[DFT-r2SCAN] InO (indium monoxide) (I4/mmm): elastic shear modulus = 27 GPa, Young's modulus of elasticity = 75 GPa
[r²SCAN+rVV10] GaMgSbSe (Pmn2₁): density = 4.44 g/cm^3, formation energy ΔE_cp relative to the most competing phases = 106 meV atom⁻¹, cohesive energy (E_coh) = 3.32 eV atom⁻¹
[DFT-r2SCAN] Ru₂NbY₂ (Fdd2): logarithmic average phonon frequency ω_log in r2SCAN = 10.9 meV, intrinsic London penetration depth calculated with r²SCAN = 116 nm, intrinsic coherence length ξ_0 = 25 nm, Fermi-surface variation of the superconducting energy gap Δ calculated with r2SCAN = 30 %, r2SCAN product λ⟨ω²⟩ of EPC constant and mean square phonon frequency = 157 meV²
[DFT-r2SCAN] CoFe₃Si₄ (P2₁): density = 6.56 g/cm^3, formation energy ΔE_cp relative to the most competing phases = 3 meV atom⁻¹, cohesive energy (E_coh) = 5.01 eV atom⁻¹, density of states at the Fermi level = 0.13 per eV per atom
[optB86b-vdW] GaZnBa₄N₄ (P1̄): atomic volume = 22 Å³ per atom
[DFT-r2SCAN] cubic germanium monosulfide (Fm3̄m): total magnetic moment per atom = 0.0 μB per atom
[r²SCAN+U] CoNi₂KO₆ (C2/m), temperature: 300: c-axis lattice thermal conductivity at 300 K from the Boltzmann transport equation with r2SCAN+U = 5.60 W m-1 K-1
[rev-vdW-DF2] GeN₂S₂O₈F₆ (P2₁/c): calculated band gap E_g = 2.2 eV
[rev-vdW-DF2] InAsSe (Pnma): density = 5.52 g/cm^3, formation energy ΔE_cp relative to the most competing phases = 35 meV atom⁻¹
[r²SCAN+rVV10] (0 0 1)-oriented AlNaKCsH₂F₄ surface (I4̄m2): specific surface energy = 0.5 J m⁻²
[DFT-r2SCAN] LaBO3 (Cc): atomic volume = 14 Å³ per atom [experiment: LaBO3 (Pnma): volume 12.39 Å³/atom (296 K, diffraction)]
[DFT-r2SCAN] SnGe₃O₈ (Cmmm), temperature: 300, carriers: electrons, doping: 19: AMSET electron mobility along the second-best axis at 300 K = 345 cm²/(V s), Fröhlich scattering fraction for electrons in the impurity-free crystal at 300 K = 92 %, intrinsic electron–polar-phonon scattering rate at 300 K = 18.8 per ps, electron mobility at n = 10¹⁹ cm⁻³ and 300 K (AMSET) = 202 cm²/(V s), electrical conductivity at an electron concentration of 10¹⁹ cm⁻³ and 300 K (AMSET) = 324 S/cm, n-type PF_max at 300 K (AMSET, best axis) = 4.3 μW/(cm K²)
[r²SCAN+rVV10] Cd₄SeS₃ (R3m): elastic shear modulus = 16 GPa, Young's modulus of elasticity = 43 GPa
[SCAN] CaIn₂S₄ (calcium indium sulfide) (Cccm): enthalpy of formation = -1.2 eV atom⁻¹
[DFT-r2SCAN] NbCu₄PSe₃ (R3m): elastic shear modulus = 35 GPa, Young's modulus of elasticity = 92 GPa
[DFT-r2SCAN] InCl (indium(I) chloride) (Cmcm): density = 4.23 g/cm^3, formation energy ΔE_cp relative to the most competing phases = 0 meV atom⁻¹, cohesive energy (E_coh) = 2.82 eV atom⁻¹ [experiment: density 4.18 g/cm³ (red form); InCl (P213): cohesive energy 2.95 eV per atom]